Computed values

Q: What does LDA give for tetragonal HfSnS4 (I41/a) (remark: doubtful: the gap is so narrow that the bands may be crossed or inverted)?
A: The computed Eg^dir is 0.376 eV.

Experiment gives ZnTe (F-43m) a band gap of 2.39 eV (2 K).
Task: estimate the B3LYP result for zinc-blende ZnTe.
Answer: computed Eg^dir 2.189 eV